Calculated properties

compound  symmetry  system  expt.  theory  remark  volume per atom [Å^3/atom]
TaCuAl₁₀  No. 148  -  -  EAM (force field)  doubtful: it relaxed to a cell whose proportions differ from the given one's by over 8%  16.4
ordered Mg₀.₅Zn₀.₅O  No. 156  +1.5% biaxial strain in the (0001) plane  -  SevenNet-l3i5 (machine-learned potential)  -  12.5
TaNbS5  I4mm  -  -  MACE-MPA-0 (machine-learned potential)  -  35.1
Mn₂IrCoGe₂  No. 187  +2% biaxial strain in the (0001) plane  -  DFT (r2SCAN)  doubtful  14.3
Rb₂TeCl₆  No. 225  at 1 GPa  Rb2TeCl6 (Fm-3m) at ambient pressure: volume = 29.66 Å³/atom (diffraction)  PET-OMAD-S (machine-learned potential)  -  27.8
ordered Cd₀.₅Zn₀.₅Te  No. 160  -1.2% biaxial strain in the (0001) plane  -  PBE+D3  -  31.3
alpha-cristobalite SiO₂  -  -  volume = 14.11 Å³/atom (10 K, diffraction)  DFT (r2SCAN)  -  14.3
Nb₂CN  No. 123  +0.5% biaxial strain in the (001) plane  -  PET-OMAD-S (machine-learned potential)  -  10.8
ordered Ta₀.₂₅Nb₀.₇₅N  No. 5  -  -  DFT (PBEsol)  -  10.6
BiSbTe₃  No. 160  at 3 GPa  -  PBE+D3(BJ)  -  30.5
ordered LiCl₀.₇₅Br₀.₂₅  No. 65  -2% uniaxial strain along [100]  -  vdW-DF2  -  18.7
Sc₆InN₇  No. 166  +4.5% biaxial strain in the (0001) plane  -  DFT (PBEsol)  -  12.2